Within HSE06 hybrid DFT, Sr$_{3}$O$_{2}$(SO$_{4}$) (Cmc2$_{1}$) is found to have a calculated band gap of 4.06 eV.
TbMgAlTe$_{4}$ (Pnma) was studied in HSE06 hybrid DFT (remark: 4f levels left out), where its calculated smallest direct band-gap energy E$_{g}$,dir equals 1.85 eV and its bandgap calculated with spin–orbit coupling (SOC) equals 1.59 eV.
Ga7Ge9Te8 (R3m) was studied in optB86b-vdW, where its atomic volume equals 28.2 Å^3/atom.
Within r2SCAN meta-GGA, ordered Cd$_{0.8}$Zn$_{0.2}$S(11$\bar{2}$0) surface (R3m) is found to have a surface energy of 0.43 J/m².
BaZn$_{3}$S$_{4}$ (P2) was studied in r2SCAN meta-GGA, where its density equals 3.90 g/cc, its decomposition energy (negative if stable) equals 133 meV/atom and its crystal binding energy relative to isolated atoms equals 3.50 eV atom⁻¹.
Within r²SCAN+U, W2O3(PO4)2 (Pnma) is found to have a net magnetization of 0.00 Bohr magnetons per atom.
Within the Bethe-Salpeter equation (on r²SCAN's bands), TiGe$_{3}$Si$_{8}$N$_{16}$ (Pm) is found to have a BSE binding energy of the lowest singlet exciton of 0.631 eV, an energy difference ΔE between the first non-dark singlet state and the lowest singlet state of 0.000 meV and a singlet–triplet energy gap ΔE$_{ST}$ of 36.9 meV.
Li$_{2}$SrGeTe$_{4}$ (I$\bar{4}$2m) was studied in HSE06 hybrid DFT, where its calculated band gap equals 0.74 eV.
Within r²SCAN (on a learned potential's structures, which DFT didn't relax again where its forces were small, with any size correction from that potential's own relaxations), spinel Mg$_{2}$GeO$_{4}$ (ion: H, by: interstitial, directions: 1) is found to have a migration energy E$_{m}$ of H_i along the easiest route of 0.21 eV.
Cu2MoO4 (Cmc21) (ion: O, by: vacancy, directions: 1) was studied in r²SCAN+U (on a learned potential's structures, which DFT didn't relax again where its forces were small, with any size correction from that potential's own relaxations), where its O vacancy migration barrier along the lowest-energy path equals 0.72 eV.
TiReB$_{3}$(170) surface (Cmcm) was studied in DFT (PBEsol), where its E$_{vac}$ − E$_{F}$ equals 4.74 eV.
ThZnSbN (P4/nmm) was studied in r²SCAN+rVV10, where its atomic volume equals 20.8 Å^3/atom.
Rb$_{2}$Ba$_{2}$Ca$_{3}$H$_{12}$ (R$\bar{3}$) was studied in an estimate of Ce³⁺'s light (PBEsol ΔSCF and a learned potential's force constants), where its estimated Ce³⁺ Stokes shift equals 0.34 eV and its estimated FWHM of each of the two Ce³⁺ emission bands at room temperature equals 344 meV.
NaTlV$_{2}$O$_{4}$(PO$_{4}$)$_{2}$ (P$\bar{1}$) was studied in HSE06 hybrid DFT, where its calculated band gap equals 3.53 eV.
Within r²SCAN+U+rVV10, Mn4(As3O6)(OH)5 (P-1) is found to have an energy of exfoliation of 17.0 meV/Å² and a non-dispersion part of the exfoliation energy of 3.5 meV/Å².
Within r2SCAN meta-GGA, Y12Co35AgB24 (Cmmm) is found to have an enthalpy of formation of -0.37 eV atom⁻¹.